DFT results

La2 Rh1 Zn16 in R3m, rhombohedral
functional: isotropic Eliashberg theory in r2SCAN
r2SCAN-based isotropic Migdal–Eliashberg critical temperature corrected for spin-orbit interaction where applicable: 1.1 K

potassium magnesium hydride in Pm-3m, cubic
functional: r2SCAN with independent particles and HSE06's gap, at 589 nm
birefringence Δn at 589 nm for a photon energy below the direct gap: 0.000
n at 589 nm (for ħω < direct Eg): 1.81

Ba2 O6 Te1 Zn1 in R-3m, rhombohedral
functional: HSE
calculated bandgap: 3.8 eV
measured: band gap = 3.52 eV (12-layer polytype, powder, UV-visible absorption)

Ba8AuBi5 in I-4
functional: r2SCAN+rVV10
crystallographic density Dx: 6.63 g/cm³
signed distance to the hull of all other phases (positive above): 11 meV/atom
cohesive energy of the solid: 3.58 eV/atom

Hg4 Mg1 Te5 in I-4m2, tetragonal
functional: Boltzmann equation in r2SCAN+rVV10
⟨Γ/ω⟩ (phonon BTE, r2SCAN, 300 K): 9.79 %

Ba2 Ca1 O6 Te1 in Fm-3m, cubic, gap: HSE06
functional: the Bethe-Salpeter equation (on r2SCAN's bands)
BSE binding energy of the lowest singlet exciton: 0.786 eV
energy of the first non-dark singlet exciton relative to the lowest singlet: 606 meV
singlet–triplet exchange splitting of the lowest exciton: 280.1 meV

(110) Cu1 In1 Se4 Sn1 surface in Imma, orthorhombic
functional: r²SCAN
ionisation energy: 5.5 eV

Nb2 O6 Sr1 Ti2 in P4/mmm, tetragonal
functional: r2SCAN, harmonic
lowest zone-centre optical mode frequency calculated with r2SCAN (negative if imaginary): 73 cm-1
highest zone-centre mode frequency from r²SCAN, neglecting LO–TO splitting: 646 cm-1
DFT (r2SCAN) frequency of the lowest-lying period-doubling lattice mode (imaginary taken as negative): -133 cm-1
frequency of the leading phonon instability in r²SCAN (negative, 0 if no mode is unstable): -133 cm-1
upper limit of the r2SCAN phonon spectrum: 725 cm-1

Li3La5Ti6Nb2O26 in P2
functional: r2SCANh
calculated bandgap: 3.4 eV

Zr2Ti2C3 in C2/m
functional: r²SCAN
r2SCAN square-wire resistivity ρ (w = 8 nm, T = 300 K, any SOC correction included): 26.3 μΩ-cm
Drude relaxation time at 300 K (r2SCAN, with any spin-orbit correction): 17.5 fs
phonon-limited resistivity at 77 K from the Ziman formula (r2SCAN, including any spin-orbit correction): 1.40 μΩ-cm
intraband plasma energy at the r2SCAN level: 3.45 eV
temperature coefficient of the phonon-limited resistivity at 300 K (r2SCAN, with any spin-orbit correction): 0.483 % per K
r2SCAN electrical resistivity anisotropy ratio (max/min, including any SOC correction): 3.26

Cu1 Mo2 O8 Tm1 in I-4, tetragonal
functional: r²SCAN
shear modulus: 14 GPa
Young's modulus: 39 GPa

GdZnGa in P63/mmc, (11-24) surface
functional: r²SCAN
specific surface energy: 1.3 J/m2

Bi1 Ga2 S4 in P4/nnc, tetragonal
functional: HSE06+D3
calculated direct gap Eg^dir: 3.38 eV
crystallographic density Dx: 4.93 g/cm³
signed distance to the hull of all other phases (positive above): -14 meV/atom

MgHgZn2O4 in I-42m
functional: HSE
calculated bandgap: 1.8 eV

C1 F2 Ho2 in P-3m1, trigonal
functional: BSE on r2SCAN
C K-edge linear dichroism: 1.71 Mb
Bethe-Salpeter exciton binding energy Eb of the first C 1s absorption peak: -2.5 eV

In1 N1 Ti1 Zr1 in P-3m1, trigonal
functional: r²SCAN
incompressibility: 143 GPa